Within GGA-PBEsol, Cd1 Sb2 (space group #33) is found to have a min. optical phonon freq. at Γ (imag. as negative) of 29.43 1/cm.

Cs1 I3 K2 (space group #164) (in the unit cell of RbK₂I₃) was studied in r²SCAN, where its static dielectric constant ε0 equals 4.7.

Within AM05, Cd4MgZnSe5Te (space group Cm) (-3% biaxial strain in the (001) plane) is found to have a theoretical minimum direct energy gap of 0.623 eV.

Within r²SCAN, Hg1 Se3 Zn2 (space group #5) is found to have a theoretical bandgap energy of 1.05 eV.

Within vdW-DF3-opt1, Au2 Mo1 Pt2 (space group #164) (-1% axial strain in the [11̄00] direction) is found to have an atomic volume of 16.0 A^3/atom.

hexagonal WO₃ (space group #191) was studied in HSE12s+SOC, where its theoretical bandgap energy equals 1.91 eV. In experiments on WO3 (hexagonal, P6/mmm), the optical gap is 3.17 eV (nanostructure, hydrothermal nanosheet film grown with 20% ethanol, UV-Vis Tauc plot).

Within HSE03, Al1 Pt1 Ta1 (space group #107) is found to have an average DOS within approximately ±0.2 eV of the Fermi level of 0.278 states/eV per atom and an average Fermi velocity of 4.464 10⁵ m/s.

AlN (space group Fm-3m) was studied in PET-OMat-S+D3(BJ) (machine-learned potential), where its κl,avg (300 K) equals 71.33 W/(m·K) and its κl,avg (300 K, no isotope scattering) equals 71.39 W/(m·K). Measurements on AlN (P63mc) find a thermal conductivity of 285 W/(m K) (295 K).

Au2 Pt1 Zn1 (space group #99) was studied in r2SCAN+rVV10, where its average DOS within approximately ±0.2 eV of the Fermi level equals 0.280 states/eV per atom and its average Fermi velocity equals 10.46 10⁵ m/s.

Within GGA-PBEsol, Fe1 Pd1 Pt2 (space group #123) (-0.75% axial strain in the [110] direction) is found to have an average DOS within approximately ±0.2 eV of the Fermi level of 1.073 states/eV per atom, a maximum spin magnetic moment on a single atom of 3.248 μ_B, an E_strained − E_unstrained of 0.737 meV/atom and a uniaxial tensile stress (negative in compression) of -2.285 GPa.

Within r²SCAN, As1 Ga2 In2 N3 (space group #8) is found to have an average DOS within approximately ±0.4 eV of the Fermi level of 0.103 states/eV per atom.

Al1 Hf1 Ir1 Mg1 (space group #216) was studied in r²SCAN (remark: without LO-TO splitting), where its ω_max(Γ) equals 335 1/cm.

O1 Zn1 (space group #160) (+4.5% axial strain in the [0001] direction) was studied in Tersoff (force field), where its atomic volume equals 12.0 A^3/atom. When unstrained O1 Zn1 (P63mc) is measured, the volume is 11.90 Å³/atom (298 K, diffraction).

Within WC, Ir1 Nb1 Ta1 Ti1 (space group #216) is found to have an atomic volume of 15.9 A^3/atom.

Within GGA-PBEsol, ordered Na₀.₅Li₀.₅BeBi (space group #164) is found to have a theoretical bandgap energy of 0.29 eV.

Au4 Nb1 (space group #87) was studied in r²SCAN, where its average DOS within approximately ±0.2 eV of the Fermi level equals 0.844 states/eV per atom.

ordered In₀.₈Ga₀.₂P₀.₄Sb₀.₆ (space group #160) ((0001) biaxial strain, ε = -1%) was studied in TM, where its atomic volume equals 29.0 A^3/atom.

Within rSCAN, WC-type MoP (+3.6% shear deformation between [112̄0] and [0001]) is found to have an average DOS within approximately ±0.2 eV of the Fermi level of 0.382 states/eV per atom and an average Fermi velocity of 6.299 10⁵ m/s.

In2GaAl2N5 (space group R3m) was studied in r²SCAN, where its average electron effective mass equals 0.16 m0.

Ag1 H2 Ti2 (space group #139) was studied in HSE, where its theoretical bandgap energy equals 0.00 eV.

Within GGA-PBEsol, MgHgSn2As3P (space group P1) (+0.75% biaxial strain in the (001) plane) (remark: without LO-TO splitting) is found to have an ω_max(Γ) of 337 1/cm.

Ga1 S1 Si1 (space group #166) (in the unit cell of GaGeS) was studied in rev-vdW-DF2, where its theoretical minimum direct energy gap equals 0.514 eV.

Within r²SCAN, Na3SbSe4 (space group I-42m) is found to have an atomic volume of 32.8 A^3/atom. Measurements on Na3SbSe4 (I-43m) find a volume of 26.38 Å³/atom (diffraction).

Ca1 F6 Pb1 (space group #225) (at a pressure of 2 GPa) was studied in HSE (remark: doubtful: the k-points may have missed a band edge, or a crossing of bands), where its theoretical bandgap energy equals 6.17 eV.